Sr5CaAg4Hg2 (C2/m), on the lattice of Sr5CaAg4Zn2 | PET-OMat-S (machine-learned potential) | minimum optical phonon frequency ω_min at the Γ point (imaginary modes negative): 24.66 cm-1
Ag₂HgBr₂I₂ (P1) | DFT (PBEsol) | enthalpy of formation: -0.45 eV per atom
Sc₃RuAl₃Sn₂ (P6̄2m) | r2SCAN meta-GGA | density of states within about 0.2 eV of the Fermi energy: 0.273 states/eV per atom
N (P42/mnm), at 1 GPa | DD-RSH-CAM | calculated band gap: 13.90 eV; vs observed: N2 (Pa-3): optical gap 8.5 eV (film, 6 K, VUV absorption)